Calculated properties

Crystal	Symmetry	Case	Method	Average volume per atom [A^3/atom]	experiment
rhombohedral Mo3NbHf	R3m	-	MACE-MPA-0 (machine-learned potential)	17.2	-
orthorhombic NbTaAsP	Pmm2	-	vdW-DF3-opt1	16.5	-
tetragonal Zr2Sb	I4/mmm	-	DFT (PBEsol)	21.9	-
monoclinic ZnTi2N	C2/m	-	DFT (PBEsol)	12.7	-
trigonal Ca3As2	P-3m1	-	DFT (PBEsol)	27.0	-
rhombohedral GaKSSe	R3m	-	r²SCAN+D3(BJ)	22.4	-
tetragonal InGeGaTe3	I4mm	-1% isotropic strain within the (100) plane	r²SCAN+SOC	27.9	-
tetragonal Ag3Zr2	P4/nmm	-2% isotropic strain within the (100) plane	PET-MAD-S 1.6 (machine-learned potential)	19.3	-
orthorhombic NbW3	Pmm2	-	r2SCAN meta-GGA	16.6	-
M'-YTaO4	P2/c	-	HSEsol+SOC	11.9	volume 12.22 Å³/atom (diffraction)
pyrite-type RuS2	-	at 9 GPa	PET-OMAD-S (machine-learned potential)	13.8	RuS2 (Pa-3) at ambient pressure: volume 14.72 Å³/atom (diffraction)
monoclinic CaSrBa2O4	P2/m	-	r2SCAN meta-GGA	18.3	-
trigonal TlKS	P3m1	-	SevenNet-0 (machine-learned potential)	37.9	-
orthorhombic ordered Ta0.5Nb1.5Ni	Amm2	-2.4% isotropic strain within the (100) plane	r²SCAN+SOC	15.3	-
trigonal Cd2CaO3	P-3m1	-	DFT-LDA	12.6	-
Al3BP3As	Pmm2	+1.5% biaxial strain in the (001) plane	GFN1-xTB (tight binding)	19.2	-